First-principles data

DFT-r2SCAN predicts that Ba2TiSiP4 [Cmc21] has a mean atomic volume of 27 Å³ per atom.
DFT-r2SCAN gives a LuFe2CrO6(10-14) slab [R3] (remark: may be polar) a γ_surf of 1.6 J m-2.
DFT-r2SCAN predicts that CuSi2N3 [Imm2] has a mean atomic volume of 10 Å³ per atom.
DFT-r2SCAN gives a Li2Mn2GaTe5(211) slab [C2] a γ_surf of 0.3 J m-2.
As measured, TiO2 (P42/mnm) has a volume of 10.38 Å³/atom (diffraction). As measured, TiO2 (phase not stated) has a formation enthalpy of -939.7 kJ/mol (298.15 K). the learned potential PET-MAD, at its own relaxed structure and not DFT's predicts that TiO2 [C2] has a MLIP-relaxed volume of 11.20 Å³ per atom, a MLIP formation energy (MLIP-relaxed structures) of -3.250 eV per atom and an energy relative to competing phases from a machine-learning potential at its own optimized geometries of 90 meV per atom.
DFT-r2SCAN gives Cs4NaPb(N3)S3 [P1] a mean atomic volume of 32 Å³ per atom.
DFT-r2SCAN predicts that ScGa3O6 [Cm] has a formation enthalpy of -2.5 eV per atom.
DFT-r2SCAN gives ZrTi2C [C2/m] a calculated energy band gap of 0.0 eV.
DFT-r2SCAN gives a V3CoNi2Si3(110) slab [P21/c] a vacuum work function of 4.5 eV.
r2SCAN+D4 gives BiSe3 [P-31m] a mean atomic volume of 35 Å³ per atom.
r2SCAN+U predicts that LiNbO3-type MnSnO3 has a largest altermagnetic splitting between spin-up and spin-down bands of 0.14 eV, an avg. altermagnetic splitting ΔE_avg of 0.033 eV and an energy gain of the most stable altermagnetic configuration over the lowest non-altermagnetic one of 4.5 meV per magnetic atom.
r2SCAN+U predicts that YWO4 [P21/m] has a formation enthalpy of -2.9 eV per atom.
diffusion Monte Carlo on cohesion (with LDA's fixed nodes, against r2SCAN+rVV10) gives double perovskite Sr2AlSbO6 a DMC correction to the cohesive energy of -0.19 eV per atom.
DFT-r2SCAN predicts that BaZr4Si2 [P-1] (remark: the magnetic order is undecided) has a magnetic moment per atom of 0.0 μB per atom.
r2SCAN+U+rVV10 predicts that Ge3MoO6 [P-1] has a maximum on-site magnetic moment of 1.06 Bohr magnetons, a μ0M of 0.00 T and a magnetic energy difference ΔE = E_other − EFM (lowest-energy other order) of -49 meV per magnetic atom.
DFT-r2SCAN predicts that CaLa2MoO6 [P21/c] has a formation enthalpy of -3.1 eV per atom.
r2SCAN+rVV10 predicts that GeTaWS7 [Pmc21] has a magnetic moment per atom of 0.0 μB per atom.
DFT-r2SCAN predicts that CuMgMo2N3 [P1] has a magnetic moment per atom of 0.0 μB per atom.
DFT-r2SCAN gives Ba4CoFeN4 [P-1] a crystal density of 5.46 g cm⁻³, an energy relative to the most stable decomposition products of 87 meV per atom and a cohesive energy of 4.27 eV per atom.
r2SCAN+rVV10 gives Ni2HfZrS6 [P3m1] a formation enthalpy of -1.2 eV per atom.
DFT-r2SCAN gives the (111) surface of Ba2(SO5)(SO3) [Pm] (remark: perhaps lowered by a distortion) a γ_surf of 0.3 J m-2.
LDA against the same mixture gives Cr3SiP2 [Pnma] (compare: mixture) a LDA decomposition energy (compound minus competing-phase mixture) of 52 meV per atom.
DFT-r2SCAN gives ScMo3Mn8Al6C6 [Cm] a crystal density of 5.78 g cm⁻³, an energy relative to the most stable decomposition products of 63 meV per atom, a cohesive energy of 4.97 eV per atom and a Fermi-level density of states of 0.41 per eV per atom.
DFT-PBEsol gives Ti6MnSb [Pm-3] a crystal density of 5.98 g cm⁻³, an energy relative to the most stable decomposition products of 97 meV per atom and a Fermi-level density of states of 1.44 per eV per atom.